We ran DFT-PBE on wurtzite boron monophosphide and found that its hole mass (harmonic mean over directions) is 0.366 m_e.
When chalcopyrite copper indium selenide is calculated with DFT-PBEsol, the elastic constant C44 is 31.97 GPa, the Poisson's ratio (Hill average) is 0.340, the longitudinal speed of sound in a polycrystal is 4.008 km/s, the transverse speed of sound in a polycrystal is 1.972 km/s and the elastic Debye temperature is 228.1 K. Experimentally, CuInSe2 (I-42d) has a Poisson's ratio of 0.35 (polycrystal, 295 K, from pulse-echo speeds of sound), a longitudinal speed of sound of 3.77 km/s (diamond-like, literature experiment), a transverse speed of sound of 2.1 km/s (diamond-like, literature experiment) and a Debye temperature of 221.9 K (chalcopyrite).
When cubic Al2CuRh in Fm-3m is calculated with DFT-PBE, the density of states within about 0.2 eV of the Fermi level is 0.361 states/eV per atom, the mean Fermi velocity is 8.385 10⁵ m/s, the shear modulus (Hill average) is 48.37 GPa, the Young's modulus (Hill average) is 131.3 GPa, the elastic constant C11 is 176.3 GPa and the elastic constant C12 is 142.1 GPa.
We ran DFT-r2SCAN on tetragonal diplatinum silicide (at 6 GPa) and found that its lowest optical phonon at the zone centre (negative if imaginary) is 146.4 cm⁻¹, its resistivity from phonons at 300 K (in the basal plane) is 4.332 μΩ cm, its resistivity from phonons at 300 K (along c) is 3.284 μΩ cm, its electron-phonon coupling constant λ is 0.264 and its electrons' mean free path at 300 K is 38.68 nm. As measured, Pt2Si (I4/mmm) has a resistivity of 35.2 μΩ cm (film, 295 K, four-point probe).
When L10 PdCu in P4/mmm is calculated with LAK (remark: doubtful), the density of states within about 0.4 eV of the Fermi level is 0.520 states/eV per atom.
When fluorite-type nickel disilicide (at 10 GPa) is calculated with DFT-PBEsol, the lattice constant a is 5.292 Å, the density is 5.148 g/cm³, the mean distance to the nearest neighbour is 2.291 Å, the shortest distance from Si to its first shell of neighbours is 2.291 Å, the longest distance from Si to its first shell of neighbours is 2.291 Å and the change in volume is -5.356 %. When NiSi2 (Fm-3m) at ambient pressure is measured, the density is 4.83 g/cm³. When NiSi2 (fluorite, Fm-3m) at ambient pressure is measured, a = 5.395 Å.
When tetragonal lanthanum aluminum germanide in I4_1md (at 1 GPa) is calculated with DFT-PBEsol, the change in volume is -1.239 %.
We ran DFT-PBEsol on CsCl-type CaPd and found that its density is 5.831 g/cm³, its mean distance to the nearest neighbour is 3.004 Å, its lattice constant a is 3.468 Å and its mean distance from the Ca site to its 8 nearest neighbours is 3.004 Å. Measurements on it find a = 3.518 Å (cP2).
When tetragonal SrCa2NBi in P4/mmm is calculated with LDA (VWN) (remark: doubtful: the gap is so narrow that the bands may be crossed or inverted), the calculated band gap is 0.1 eV.
When arsenopyrite (iron arsenide sulfide) is calculated with DFT (LDA), the volume is 14 Å³ per atom. As measured, FeAsS (P21/c) has a volume of 14.62 Å³/atom (diffraction).
When CdCl2-type cadmium dibromide (+3% uniaxial strain along [11-20]) is calculated with PBE+D3(BJ) (remark: without LO-TO splitting), the highest zone-center phonon frequency is 157 cm⁻¹.
When L12 Ir3Zr in Pm-3m (+1.5% biaxial strain in the (001) plane) is calculated with revPBE, the density of states within about 0.2 eV of the Fermi level is 0.732 states/eV per atom, the mean Fermi velocity is 4.938 10⁵ m/s, the energy relative to the unstrained cell is 8.622 meV/atom and the mean in-plane stress, positive in tension is 5.516 GPa.
When zinc-blende indium monophosphide in F-43m (at 2 GPa) is calculated with WC, the hole mass (harmonic mean over directions) is 0.130 m_e. In experiments on InP (F-43m) at ambient pressure, the hole mass is 0.56 m_e (300 K).
We ran DFT (LDA) on rhombohedral AlGaO3 in R3m (+0.5% biaxial strain in the (0001) plane) (remark: doubtful: it relaxed to a cell whose proportions differ from the given one's by over 8%) and found that its volume is 10 Å³ per atom.
We ran DFT-PBEsol on hexagonal Ta3VN4 in P-6m2 (remark: without LO-TO splitting) and found that its highest zone-center phonon frequency is 644 cm⁻¹.
When wurtzite zinc monoxide in P6_3mc (+1% biaxial strain in the (0001) plane) is calculated with DFT-PBEsol, the longitudinal speed of sound in a polycrystal is 5.850 km/s, the transverse speed of sound in a polycrystal is 2.662 km/s and the elastic Debye temperature is 391.3 K. In experiments on unstrained ZnO (P63mc), the longitudinal speed of sound is 6.4 km/s (300 K) and the transverse speed of sound is 2945 m/s, or 2.945 km/s (single crystal, thickness shear mode). In experiments on unstrained ZnO (zincite, P63mc), the Debye temperature is 410 K (polycrystal, 298 K, from elastic constants, 99% dense).